First-principles data

HSE06@PBE predicts that the (11-20) surface of MgCdTe2 (R3m) (6.9 Å film) has an E_vac − E_CBM of 3.3 eV. r2SCAN+D3(BJ) gives Y5In3O12 (yttrium indium oxide) (P1, triclinic) (remark: doubtful) a directionally averaged hole effective mass (harmonic mean) of 4.045 m_0. PBEsol predicts that a neutral N vacancy (site 2 of 2) in beta-Nb2N (P-31m) (27-atom cell, N-rich) has a defect formation energy of 4.4 eV. LDA gives BeAgGaS3 (beryllium silver gallium sulfide) (P-1, triclinic) a lattice parameter a of 6.445 angstrom, a unit-cell edge length b of 6.458 angstrom and a c of 7.186 angstrom. PBEsol+U gives NaCrSe2 (R-3m) a maximum atom-resolved spin moment of 3.375 μ_B. Experiment gives it an ordered moment of 2.36 μB (for Cr, powder neutron diffraction). PBEsol gives zinc-blende boron monoarsenide a lattice parameter a of 4.775 angstrom, a theoretical density of 5.232 g/cm3, a mean nearest-neighbour distance of 2.067 angstrom and an average distance d_avg from B to the 4 nearest atoms of 2.067 angstrom. When BAs (F-43m) is measured, a = 4.777 Å and the density is 5.22 g/cm³. rSCAN predicts that the (010) ordered AlP0.75As0.25 surface (Cm, monoclinic) (5.9 Å thick layer) has a calculated Eg^dir of 0.554 eV. PET-MAD-S 1.6 (machine-learned potential) predicts that In2Ga2SbP3 (R3m, rhombohedral) (remark: doubtful: the cell and its end members may not have kept one structure) has a mixing energy relative to InGaP2 and InGaSb2 in the R3m structure of 74.54 meV atom⁻¹. CHGNet 0.3.0 (machine-learned potential) gives the (010) ordered Sn0.5Ge0.5Te surface (Cm, monoclinic) (4.3 Å thick layer) a surface energy σ of 0.1 J/m^2. MACE-MPA-0 (machine-learned potential) gives the (110) surface of rock-salt SnAs (Fm-3m) (12.1 Å film) a surface energy σ of 0.4 J/m^2. LDA gives a neutral Fe vacancy defect in CuAl2-type Zr2Fe (Fe-rich environment, 24 atoms per supercell) (remark: doubtful: it includes the strain energy of another functional's geometry) a defect formation energy of 1.8 eV. PET-OMat-S (machine-learned potential) gives ZnSiPAs (R3m, rhombohedral) a G_VRH of 40.44 GPa, a modulus of elasticity (Hill average) of 100.8 GPa, a c11 of 133.9 GPa, a c12 of 51.01 GPa, a c13 of 24.34 GPa and a c33 of 131.6 GPa. GFN1-xTB (tight binding) gives Br incorporated on the Se sublattice (site 2 of 4) in ordered W0.5Mo0.5Se2 (P-3m1, trigonal) (1 out of 24) a calculated width of the largest electronic gap close to EF of 0.602 eV and a calculated energy gap between occupied and unoccupied states of 0.000 eV. Experimentally, W0.5Mo0.5Se2 (monolayer, P63/mmc) has an optical gap of 1.65 eV (monolayer, 12 K, photoluminescence). r2SCAN gives a neutral P vacancy defect in Ga4PN3 (P-43m, cubic) (calculated in a cell of 64 atoms) a calculated width of the largest electronic gap close to EF of 0.387 eV and a calculated energy gap between occupied and unoccupied states of 0.000 eV. LDA gives an ultrathin sheet of hexagonal gallium monotelluride (thickness of 3 layers) a VBM depth below vacuum of 4.8 eV. Measurements on GaTe (C2/m) find an ionisation energy of 4.95 eV. optB88-vdW predicts that the (110) surface of NbAs (I41md) (6.1 Å film) (remark: doubtful: it includes the strain energy of another functional's geometry) has a surface energy σ of 1.9 J/m^2. PBEsol predicts that Zn incorporated on the Ni sublattice in intermetallic IrCo2NiAl4 (P4/mmm, tetragonal) (1 out of 4) has a substitution energy of 1.5 eV. PBE+D3(BJ) gives a sheet of HfSSe (P-3m1) (1 layer) a VBM depth below vacuum of 5.7 eV. PBEsol gives the (11-20) WC-type niobium(III) nitride surface (P-6m2, hexagonal) (8.9 Å thick layer) (remark: doubtful: it includes the strain energy of another functional's geometry) a surface energy σ of 3.2 J/m^2. PBEsol predicts that the (11-20) ordered Na0.75Li0.25S surface (P-6m2, hexagonal) (10.8 Å thick layer) has a surface energy σ of 0.4 J/m^2. SevenNet-l3i5 (machine-learned potential) predicts that the (100) surface of YFe2Si2 (yttrium iron silicide) (I4/mmm, tetragonal) (5.9 Å thick layer) has a surface energy σ of 2.0 J/m^2. HSE06@PBE predicts that the (001) AgAsO2 surface (C2, monoclinic) (6.3 Å thick layer) has a calculated band-gap energy of 3.5 eV. HSE06 gives ordered Al0.75Ga0.25Sb (P-43m, cubic) (remark: doubtful: it includes the strain energy of another functional's geometry) a mixing energy relative to AlSb and GaSb in the F-43m structure of 1.303 meV atom⁻¹. rev-vdW-DF2 gives a neutral Ga vacancy (site 2 of 2) in In2Ga2SSe3 (P3m1) (32-atom cell, from the pure elements) (remark: doubtful: it includes the strain energy of another functional's geometry) a defect formation energy of 2.2 eV. LDA gives PtSeTe (P3m1, trigonal) a density of electronic states g(E) within roughly 0.4 eV on either side of the Fermi level of 0.339 states/eV per atom. r2SCAN gives the (10-10) surface of dhcp Al (P63/mmc) (9.9 Å film) a calculated band-gap energy of 0.0 eV. As measured, bulk Al (phase not stated) has a band gap of 0 eV (a metal, no gap). PBEsol predicts that HfTi2N3 (hafnium titanium nitride) (Immm, orthorhombic) has a lattice parameter a of 3.056 angstrom, a unit-cell edge length b of 4.321 angstrom, a c of 9.162 angstrom, a theoretical density of 8.682 g/cm3, a mean nearest-neighbour distance of 2.125 angstrom and a shortest interatomic distance d_min of 2.107 angstrom. r2SCAN predicts that a neutral Se vacancy defect in defect chalcopyrite cadmium selenogallate (calculated in a cell of 35 atoms) has an average displacement of first-nearest-neighbor atoms away from the defect site of -0.157 angstrom and a maximum atomic displacement in the host lattice of 0.644 angstrom. PET-OMat-S (machine-learned potential) gives a neutral Co vacancy defect (site 2 of 2) in Co3NiSi8 (cobalt nickel silicide) (Cmmm, orthorhombic) (24-atom supercell, elemental reference states) a defect formation energy of 2.7 eV. LDA gives Ga5PAs4 (R3m) a calculated Eg^dir of 0.256 eV. When GaP0.2As0.8 (alloy, F-43m) is measured, the band gap is 1.67 eV (polycrystal, 1e+17 carriers per cm³, 300 K, direct, electroreflectance). PBE gives the (100) surface of InGaAl2N4 (I-4) (4.6 Å film) (remark: doubtful: it includes the strain energy of another functional's geometry) a surface energy σ of 2.1 J/m^2. LDA gives Ga2NP (R3m, rhombohedral) a density of electronic states g(E) within roughly 0.4 eV on either side of the Fermi level of 0.079 states/eV per atom.